First-principles data

Cu (space group Fm-3m)
functional: GGA-PBEsol
bulk modulus: 165 GPa
experimental value: bulk modulus 140 GPa (cold-drawn)

maslovite (BiPtTe), +1% biaxial strain in the (001) plane
functional: GGA-PBE
mass per unit volume: 11.26 g/cc
average distance from each atom to its closest neighbor: 2.786 Å
minimum distance from Bi to its nearest neighbors: 2.825 Å
longest Bi bond length in the first coordination shell: 3.028 Å
strain along the (001) plane normal: -0.846 %
experimental value: unstrained BiPtTe (maslovite, Pa-3): density 11.81 g/cm³

LiSbS2 (space group P-3m1)
functional: PW91
remark: doubtful
CBM effective mass: 0.25 m_0

CdCr7O12 (space group Im-3)
functional: PBE+U
lattice parameter along the a axis: 7.476 Å

CHfSiSn (space group Cm), at 0.5 GPa
functional: GGA-PBEsol
lattice parameter along the a axis: 25.11 Å
b: 3.148 Å
unit-cell parameter c: 5.468 Å
mass per unit volume: 7.926 g/cc
average distance from each atom to its closest neighbor: 2.208 Å
average distance from the Hf site to the atoms in its nearest-neighbour shell: 2.987 Å

marcasite-type FeP2 (space group Pnnm), +3% biaxial strain in the (001) plane
functional: GGA-PBEsol
lattice parameter along the a axis: 5.070 Å
b: 5.752 Å
unit-cell parameter c: 2.651 Å
mass per unit volume: 5.059 g/cc
average distance from each atom to its closest neighbor: 2.263 Å
minimum distance from Fe to its nearest neighbors: 2.263 Å
experimental value: FeP2 (oP6, Pnnm): a = 4.99 Å (on the paper's own axes); unstrained FeP2 (Pnnm): density 5.12 g/cm³ (X-ray)

AuCl3In2 (space group P-3m1), at 1.5 GPa
functional: GGA-PBEsol
atomic volume: 25.2 Å³ per atom

As2Ge2S2Te3 (space group Cm)
functional: r2SCAN meta-GGA
mean distance d_avg of the 6 nearest atoms from the As site: 2.932 Å

N5Sc3Y2 (space group C2/m)
functional: GGA-PBE
remark: doubtful: it includes the strain energy of another functional's geometry
formation enthalpy: -2.01 eV per atom

fluorite CaF2, +1% biaxial strain in the (001) plane
functional: SevenNet-0+D3(BJ) (machine-learned potential)
remark: without LO-TO splitting
maximum zone-center phonon frequency (no LO-TO splitting): 305 1/cm
experimental value: unstrained CaF2 (fluorite, Fm-3m): highest zone-centre phonon 323 cm⁻¹ (single crystal, 300 K, Raman spectroscopy)

N2VW (space group Pmm2), at 5 GPa
functional: GGA-PBEsol
lattice parameter along the a axis: 2.736 Å
b: 2.788 Å
unit-cell parameter c: 4.803 Å
mass per unit volume: 11.92 g/cc
average distance from each atom to its closest neighbor: 2.097 Å
minimum distance from W to its nearest neighbors: 2.114 Å

BrCs3I2 (space group I4/mmm)
functional: GGA-PBE
directional harmonic mean hole mass ⟨1/m_h*⟩⁻¹: 1.182 m_0

Si2Sn (space group P-3m1)
functional: GGA-PBEsol
bulk modulus: 68 GPa

TiCoGa5 (space group P4/mmm)
functional: CHGNet 0.3.0 (machine-learned potential)
atomic volume: 15.5 Å³ per atom

Al3PAs2 (space group I-4m2)
functional: HSE06@PBE
calculated minimum direct band gap: 2.506 eV

Cd2SSe3Sn2 (space group Pm)
functional: rev-vdW-DF2
calculated band gap: 0.00 eV

AlB2-type VB2 (space group P6/mmm), -1.6% uniaxial strain along [1-100]
functional: PET-OMat-S (machine-learned potential)
E_strain: 3.928 meV/atom
uniaxial stress σ (positive in tension): -10.12 GPa

BBe2F2O3Rb (space group R32), -3.6% biaxial strain in the (0001) plane
functional: PW91
calculated minimum direct band gap: 5.962 eV
experimental value: unstrained BBe2F2O3Rb (R32): optical gap 7.75 eV (UV absorption edge)

GaSnTe2 (space group P4/mmm)
functional: vdW-DF-cx
calculated band gap: 0.00 eV

C2SiTa (space group P6_3mc)
functional: GGA-PBE
electronic density of states near the Fermi level (within about 0.4 eV): 0.357 states/eV per atom

NbSi4TaZr2 (space group Pmmm)
functional: PET-MAD-S 1.6 (machine-learned potential)
formation enthalpy: -0.38 eV per atom

LaIn3 (space group Pm-3m)
functional: r2SCAN+D3(BJ)
bulk modulus: 58 GPa

BiSe2Tl (space group R-3m), on the lattice of TlBiS2
functional: r2SCAN meta-GGA
wavenumber of the lowest-lying optical phonon at the Brillouin zone centre (negative if imaginary): 52.80 1/cm

Mg2Pt (space group P6_222)
functional: r2SCAN meta-GGA
lattice parameter along the a axis: 5.432 Å
unit-cell parameter c: 13.16 Å
mass per unit volume: 7.219 g/cc
average distance from each atom to its closest neighbor: 2.720 Å
minimum distance from Mg to its nearest neighbors: 2.682 Å
longest Mg bond length in the first coordination shell: 3.535 Å